Simulation summary

HISS gives Hf1 Sn1 Zr1 (P4/nmm) a computed energy band gap of 0.00 eV.
PBEsol predicts that Ni1 Pd3 Pt4 Si4 (I-42m) (remark: without LO-TO splitting) has a highest Γ-point phonon frequency of 463 1/cm.
vdW-DF-C09 gives Cd1 Nb1 Ni2 (P4/mmm) (on the lattice of CdNbPt2) (remark: doubtful) a ⟨vF⟩ of 3.660 10⁵ m/s.
optB88-vdW predicts that α-SnO has a lowest zone-center optical phonon frequency (negative if imaginary) of 111.7 1/cm.
PET-OMat-S (machine-learned potential) predicts that HfTaWMo (Pm) has a volume per atom of 17.7 A^3/atom.
PBEsol predicts that Al1 Cr6 Ge1 (Pm-3) has a VRH Poisson's ratio of 0.250, a longitudinal sound velocity vl (polycrystalline) of 7.668 km/s, an isotropic aggregate VS of 4.425 km/s and a θD from the mean sound velocity of 645.0 K.
r²SCAN predicts that Ga1 In4 N5 (R-3m) (remark: without LO-TO splitting) has a highest Γ-point phonon frequency of 587 1/cm.
OFR2 gives Ta2TiWC3 (R3m) a computed energy band gap of 0.00 eV.
r²SCAN predicts that Ga1 Mg1 Ni2 (P4/mmm) has a lowest zone-center optical phonon frequency (negative if imaginary) of 154.8 1/cm.
In experiments on unstrained MgSe (zinc blende, F-43m), the band gap is 4.05 eV (300 K). RS-DDH gives zinc-blende MgSe (+3% biaxial strain in the (001) plane, other dimensions held) a computed energy band gap of 3.86 eV.
In experiments on BN (hexagonal (h-BN), P63/mmc), the smallest direct gap is 6.45 eV (film, doped, 300 K, photocurrent excitation spectroscopy). MN12-SX gives r-BN (R3m) (at 4 GPa) a computed lowest direct band-gap energy E_dir of 6.369 eV.
HSE06 predicts that TiNb4 (C2/m) has a computed energy band gap of 0.00 eV.
PBEsol gives Be3ZnSeTe3 (Pm) (+2% biaxial strain in the (100) plane, other dimensions held) an E_strain of 8.011 meV atom⁻¹ and a mean in-plane stress σ∥ (positive = tensile) of 2.773 GPa.
MACE-MPA-0 (machine-learned potential) gives TiZrTa2N4 (Pmm2) a formation enthalpy of -1.40 eV atom⁻¹.
BEEF-vdW gives NaBrF2 (P63/mmc) a harmonic mean of the directional hole effective masses of 1.539 m₀.
r2SCAN+D3(BJ) gives Bi3SbSe6 (R3m) a harmonic mean of the directional hole effective masses of 0.283 m₀.
HSE06 predicts that In2 Mg1 N4 Sn1 (I-42m) has a formation enthalpy of -0.12 eV atom⁻¹.
LDA predicts that C2 Hf3 (P-3m1) has an electronic DOS in a window of about ±0.2 eV centered on the Fermi energy of 0.452 states/eV per atom.
PET-MAD-S 1.6 (machine-learned potential) gives Nb2Ru3In (P4/mmm) a bulk modulus B0 of 172 GPa.
AM05 gives B2 Fe1 Mn1 (Amm2) (+1.5% biaxial strain in the (001) plane) an electronic DOS in a window of about ±0.2 eV centered on the Fermi energy of 0.574 states/eV per atom, a ⟨vF⟩ of 2.825 10⁵ m/s, a spin polarization near EF of -37.12 %, a largest local magnetic moment (spin contribution) of 1.657 μB, an E_strain of 6.024 meV atom⁻¹ and a mean in-plane stress σ∥ (positive = tensile) of 8.060 GPa.
WC predicts that Br5 Cl1 Pt1 Tl2 (I4mm) has a highest Γ-point phonon frequency of the simulation cell of 320.7 1/cm.
r²SCAN gives As4 Ga3 In2 Sb1 (I-4m2) a formation enthalpy of -0.35 eV atom⁻¹.
HSE06 predicts that Ba4As2ClBr (P2/m) (remark: doubtful) has a conduction-band effective mass of 0.47 m₀.
PET-OMAD-S (machine-learned potential) predicts that Cd4 Mg1 Se5 (I-4m2) has a bulk modulus B0 of 50 GPa.